half-Heusler niobium iron antimonide by LAK => a 6.002 Å; vs lab value: a = 5.953 Å (polycrystal, X-ray diffraction)
magnesium chromite (Cmcm, orthorhombic) by PBE => a 2.832 Å, lattice parameter b 9.605 Å, length of lattice vector c 9.771 Å; vs lab value: a = 2.851, b = 9.489, c = 9.679 Å (powder, X-ray diffraction, on the paper's own axes)
chromium aluminum carbide MAX phase (P6₃/mmc, hexagonal) by PBEsol => a 2.812 Å, length of lattice vector c 12.598 Å; vs lab value: a = 2.86, c = 12.82 Å (H phase)
Cs2Sb (Pnma) by vdW-DF-cx => a 15.924 Å, lattice parameter b 6.267 Å, length of lattice vector c 11.079 Å; vs lab value: a = 15.985, b = 6.319, c = 10.995 Å (diffraction, on the paper's own axes)